First-principles data

DFT (PBE) predicts that Cu3 Ni3 Sn2 (P-6m2) has a density of states within about 0.2 eV of the Fermi energy of 0.601 states/eV per atom. DFT (PBEsol) predicts that β-W-type Nb3In has a density of states within about 0.2 eV of the Fermi energy of 1.561 states/eV per atom. PBE+D3 predicts that hcp magnesium (P6_3/mmc) (biaxially strained by +1.5% in the (0001) plane, cell otherwise fixed) has a density of states within about 0.2 eV of the Fermi energy of 0.428 states/eV per atom, an average Fermi velocity of 9.215 10⁵ m/s, a Drude plasma energy ħω_p averaged over directions of 7.695 eV, an unscreened plasma energy in the basal plane of 7.571 eV, a c-axis unscreened plasma energy of 7.938 eV and a bulk resistivity × MFP, directional mean of 9.562 10⁻¹⁶ Ω m². DFT (PBEsol) gives CsCl-type RuGa ((110) in-plane biaxial strain of +2%) a density of states within about 0.2 eV of the Fermi energy of 0.927 states/eV per atom, an average Fermi velocity of 4.649 10⁵ m/s, a Drude plasma energy ħω_p averaged over directions of 7.428 eV, a bulk resistivity × MFP, directional mean of 5.715 10⁻¹⁶ Ω m², a total energy per atom referenced to zero strain of 12.49 meV per atom and a mean in-plane normal stress in the tension-positive convention of 7.137 GPa. DFT (PBEsol) predicts that fcc Ir (Fm-3m) has a density of states within about 0.2 eV of the Fermi energy of 0.895 states/eV per atom, an average Fermi velocity of 8.023 10⁵ m/s, a Drude plasma energy ħω_p averaged over directions of 10.74 eV and a bulk resistivity × MFP, directional mean of 3.673 10⁻¹⁶ Ω m². Measurements on Ir (Fm-3m) find a product of resistivity and mean free path of 3.8 10⁻¹⁶ Ω m² (film, 295 K, by Fuchs' model, Fuchs-Sondheimer fit of resistivity against thickness). revPBE predicts that Ti3Ta3Al2 (R32) has a density of states within about 0.2 eV of the Fermi energy of 1.386 states/eV per atom. r2SCAN meta-GGA predicts that face-centered cubic silver ((001) in-plane biaxial strain of -1.5%) has a density of states within about 0.2 eV of the Fermi energy of 0.256 states/eV per atom, an average Fermi velocity of 14.70 10⁵ m/s, a Drude plasma energy ħω_p averaged over directions of 9.383 eV, an unscreened plasma energy in the basal plane of 9.380 eV, a c-axis unscreened plasma energy of 9.390 eV and a bulk resistivity × MFP, directional mean of 8.439 10⁻¹⁶ Ω m². Measurements on unstrained Ag (Fm-3m) find a plasma energy of 9 eV (approximate, Drude plasma energy) and a plasma energy of 9.2 eV (Drude fit with constant interband permittivity). DFT-LDA predicts that fcc palladium has a density of states within about 0.2 eV of the Fermi energy of 2.094 states/eV per atom and an average Fermi velocity of 3.002 10⁵ m/s. DFT-LDA gives CsCl-type AuZn ((001) in-plane biaxial strain of +0.8%) a density of states within about 0.2 eV of the Fermi energy of 0.230 states/eV per atom and an average Fermi velocity of 14.90 10⁵ m/s. DFT-LDA predicts that rock-salt ScN (Fm-3m) (at 4 GPa) has a density of states within about 0.2 eV of the Fermi energy of 0.038 states/eV per atom. DFT (PBEsol) gives hexagonal close-packed yttrium a density of states within about 0.2 eV of the Fermi energy of 1.944 states/eV per atom, a Drude plasma energy ħω_p averaged over directions of 4.149 eV, an unscreened plasma energy in the basal plane of 3.490 eV, a c-axis unscreened plasma energy of 5.222 eV, a bulk resistivity × MFP, directional mean of 9.838 10⁻¹⁶ Ω m² and a basal-plane ρλ of 13.97 10⁻¹⁶ Ω m². DFT (PBEsol) gives bcc lithium a density of states within about 0.2 eV of the Fermi energy of 0.480 states/eV per atom, an average Fermi velocity of 8.381 10⁵ m/s, a Hill-averaged shear modulus GH of 4.32 GPa, a Hill-averaged Young's modulus of 11.72 GPa, a C11 of 14.68 GPa and a C12 of 13.18 GPa. As measured, it has a shear modulus of 4.24 GPa (bcc, 298 K), a Young's modulus of 11.5 GPa (bcc), a C11 of 13.42 GPa (bcc, single crystal, 298 K, adiabatic) and a C12 of 11.44 GPa (bcc, single crystal, 298 K).